DFT results

Formula, Symmetry, Case, Method, Remark, Highest zone-center phonon frequency [cm⁻¹], lab value
ZnTe, F-43m, -, rSCAN, without LO-TO splitting, 175, "highest zone-centre phonon = 177 cm⁻¹ (zinc blende, single crystal, 300 K, off-resonance Raman)"
hcp Ni, -, -, DFT (PBEsol), without LO-TO splitting, 306, -
Cs2ZrI6, Fm-3m, -1.6% biaxial strain in the (001) plane, DFT (PBEsol), without LO-TO splitting, 184, -
cuprite-type Ag₂O, -, +0.8% biaxial strain parallel to (001), MACE-MPA-0+D3(BJ) (machine-learned potential), without LO-TO splitting, 520, "unstrained Ag2O (Pn-3m): highest zone-centre phonon = 540 cm⁻¹ (powder, 300 K, far-infrared absorption)"
NbTaCN, "P4/mmm, #123", -, MACE-MPA-0 (machine-learned potential), without LO-TO splitting, 460, -
ScAl3O6, R-3, -, DFT (PBEsol), without LO-TO splitting, 709, -
Al₂SrB₂Se₇, "R32, #155", -, MACE-MPA-0 (machine-learned potential), without LO-TO splitting, 690, -
Mg₃NH₃, "Pm3̄m, #221", -, DFT (PBEsol), without LO-TO splitting, 1035, -
CSi₂O₆, "C2, #5", -, vdW-DF-C09, without LO-TO splitting, 1135, -
Bi₂O₂Se, "I4/mmm, #139", -4.5% uniaxial deformation along [001], PBE+D3(BJ), without LO-TO splitting, 443, -
In₅PAs₄, "I4̄, #82", -, MACE-MPA-0 (machine-learned potential), without LO-TO splitting, 299, -
Fe₂CrHf, "P4/mmm, #123", "uniaxial ε_[001] = -3.6%, ε⊥ = 0", PET-MAD-S 1.6 (machine-learned potential), without LO-TO splitting, 301, -
TiN, -, -1.5% biaxial strain parallel to (001), GFN1-xTB (tight binding), without LO-TO splitting, 323, -
ZnHgCdSe₃, "P3m1, #156", -, Stillinger-Weber (force field), without LO-TO splitting, 313, -
rutile SnO₂, -, +2.4% biaxial strain parallel to (001), DFT (PBEsol), without LO-TO splitting, 693, "unstrained SnO2 (rutile, P42/mnm): highest zone-centre phonon = 782 cm⁻¹ (single crystal, B2g, Raman active)"
PbCsBr₂Cl, "P4/mmm, #123", -1% biaxial strain parallel to (110), AM05, without LO-TO splitting, 167, -